First-principles data

[DFT-PBEsol] AlGaIn2P3Sb (Pmm2, #25): volume = 25 Å³/atom
[PET-OMat-S (machine-learned potential)] AlGaNAs (P3m1, #156): volume = 17 Å³/atom
[DFT-PBEsol] MgInAlO4 (R3m): volume = 11 Å³/atom
[PET-OMat-S (machine-learned potential)] Re2W5 (C2/m, #12): volume = 16 Å³/atom
[DFT-PBE] PdRuGdSi2 (I-4m2, #119): volume = 17 Å³/atom
[MACE-MPA-0 (machine-learned potential)] Rb4SeS4 (P-43m, #215): volume = 36 Å³/atom
[DFT-PBE] Y2BiSb (P4/mmm): volume = 31 Å³/atom
[SevenNet-0 (machine-learned potential)] Sn2Ni3S2 (R-3m, #166): volume = 17 Å³/atom; vs lab value: volume 16.19 Å³/atom (diffraction)
[WC] InScSiGeO7 (P1, #1): volume = 12 Å³/atom
[DFT (LDA)] Ga2In3AsSb4 (Cm, #8): volume = 30 Å³/atom
[MACE-MPA-0 (machine-learned potential)] Sc2AlCu (P4/mmm): volume = 18 Å³/atom
[EAM (force field)] L10 AuPd: volume = 16 Å³/atom
[DFT-PBE] Pb3In3Na2 (Pmmm, #47): volume = 28 Å³/atom
[EAM (force field)] TaW2 (P-3m1, #164): volume = 16 Å³/atom
[DFT-PBEsol] Zn2Mg3O5 (I4/mmm, #139): volume = 10 Å³/atom
[PET-MAD-S 1.6 (machine-learned potential)] ScAlN2 (P3m1): volume = 12 Å³/atom
[DFT-PBE] MgCdZnO3 (Cmc21): volume = 14 Å³/atom
[PET-OMat-S (machine-learned potential)] Sn4Cu (Ccce, #68): volume = 25 Å³/atom
[Stillinger-Weber (force field)] Hg4SeTeS2 (Pmm2, #25): volume = 28 Å³/atom
[DFT-PBEsol] ScGaP2 (P-4m2, #115): volume = 23 Å³/atom
[r2SCAN+D3(BJ)] WMoSe2S2 (P3m1): volume = 19 Å³/atom
[DFT-PBEsol] Ag4Cs2Cl4IBr (Pm, #6): volume = 31 Å³/atom
[DFT (LDA)] TlCsF3 (Fm-3m, #225): volume = 20 Å³/atom
[DFT-PBE] griceite (LiF): volume = 8 Å³/atom; vs lab value: volume 8.17 Å³/atom (diffraction)
[PET-MAD-S 1.6+D3(BJ) (machine-learned potential)] BiSb5Te9 (Cm, #8): volume = 33 Å³/atom
[DFT-PBEsol] RuAlBi2O6 (R-3, #148): volume = 11 Å³/atom
[PBE+D3(BJ)] KCs2TeH (P4/mmm, #123): volume = 38 Å³/atom
[MACE-MPA-0 (machine-learned potential)] Y2TaNbO8 (P1): volume = 12 Å³/atom
[DFT-PBE] Suzuki phase CdNa6Cl8: volume = 25 Å³/atom
[MACE-MPA-0 (machine-learned potential)] InHf2C MAX phase: volume = 18 Å³/atom
[SevenNet-l3i5 (machine-learned potential)] Zn4SeO3 (Amm2, #38): volume = 15 Å³/atom
[PBE+D3(BJ)] Hf3WSe8 (Pmm2, #25): volume = 23 Å³/atom